Calculated properties

Calculations on TiMo3Si2C6 (P3m1) (-0.75% uniaxial strain along [0001]) with LDA yield a density of electronic states g(E) within roughly 0.4 eV on either side of the Fermi level of 0.439 states/eV per atom.
With r²SCAN, we obtain for La2CaSe4 (Fd-3m) a lowest zone-center optical phonon frequency (negative if imaginary) of 33.46 cm^-1, a mean high-frequency relative permittivity of 4.974, a directionally averaged long-wavelength refractive index of 2.230 and a Δn (ne − no) of 0.000.
Calculations on Zr2SSe2Te (Pm) (uniaxial ε_[001] = +2.4%, ε⊥ = 0) with HSE06+D3(BJ) yield a calculated bandgap energy of 0.17 eV.
Calculations on AlInAsSb (P222_1) with PET-MAD-S 1.6 (machine-learned potential) yield a volume of 28.7 A^3/atom.
With PBEsol, we obtain for Ta2SrBa3O9 (P-3m1) (-1% equibiaxial strain in (0001)) an E_strain of 1.820 meV atom⁻¹ and a direction-averaged in-plane stress σip (positive for tension) of -1.918 GPa.
Calculations on SrCa3S4 (P4/mmm) (-1.5% uniaxial strain along [110]) with r²SCAN yield a volume of 24.0 A^3/atom.
With vdW-DF-cx, we obtain for NbVN2 (Imm2) (remark: doubtful: it includes the strain energy of another functional's geometry) a formation energy per atom of -1.37 eV atom⁻¹.
With LDA, we obtain for KBTiO4 (I-4) a calculated bandgap energy of 4.05 eV.
Calculations on CsBe4As3 (P4/mmm) with r²SCAN yield a volume of 18.9 A^3/atom.
Calculations on fluorite cadmium(II) fluoride with PBEsol+D3 yield a volume of 12.9 A^3/atom. As measured, it has a volume of 13.03 Å³/atom (diffraction).
Calculations on NiW2Ta3 (P4/mmm) with HSE06 yield a density of electronic states g(E) within roughly 0.2 eV on either side of the Fermi level of 0.684 states/eV per atom, a Voigt–Reuss–Hill shear modulus of 63.77 GPa, a Hill-averaged Young's modulus of 175.8 GPa, an elastic constant C11 of 349.8 GPa, an elastic constant C12 of 227.9 GPa and an elastic constant C13 of 155.5 GPa.
Calculations on CdCu2SiSe2Te2 (C2) with r²SCAN yield an electron effective mass of 0.10 m0.
With r²SCAN, we obtain for MgHg2Zn3Te6 (P3m1) a volume of 31.7 A^3/atom.
With r²SCAN, we obtain for BiCu2CsCl6 (R-3) (remark: without LO-TO splitting) a highest phonon wavenumber at q = 0 (without LO–TO splitting) of 271 cm^-1.
Calculations on chalcopyrite CuGaSe2 (I-42d) with HISS yield a calculated bandgap energy of 1.82 eV. When it is measured, the band gap is 1.6 eV.
With r²SCAN, we obtain for SrZnP (C2/m) (on the lattice of CaZnP) a lowest zone-center optical phonon frequency (negative if imaginary) of 116.3 cm^-1.
Calculations on AlGa2ZnIr2Ti3 (Amm2) with optB88-vdW yield a volume of 15.3 A^3/atom.
With HSE06, we obtain for Be2Pb4S3Se3 (C2/m) an electron effective mass of 0.25 m0.
With r²SCAN, we obtain for GaAlPBi (P-4m2) (remark: doubtful: the gap is so narrow that the bands may be crossed or inverted) a calculated Eg^dir of 0.096 eV.
Calculations on L12 FeNi3 (Pm-3m) (uniaxial strain ∥ [110]: -2%) with HSE06 yield a lowest zone-center optical phonon frequency (negative if imaginary) of 212.2 cm^-1.
Calculations on LiAuCa (Imm2) (under 4.5 GPa) with r2SCAN+SOC yield a density of electronic states g(E) within roughly 0.2 eV on either side of the Fermi level of 0.437 states/eV per atom.
With PBEsol, we obtain for GaAl2B2P5 (R3m) a lowest zone-center optical phonon frequency (negative if imaginary) of 68.44 cm^-1.
Calculations on SnCdAgCuS2Se2 (P1) with r²SCAN yield a maximum zone-centre phonon frequency ω_max of the modelled cell of 322.7 cm^-1 and a mixing energy relative to Ag2CdSnS2Se2 and Cu2CdSnS2Se2 in the C2 structure of -1.395 meV atom⁻¹.
With r²SCAN, we obtain for Al2MnV (F-43m) (uniaxial strain ∥ [110]: -3%) an E_strain of 6.736 meV atom⁻¹ and a uniaxial tensile stress (negative in compression) of -5.519 GPa.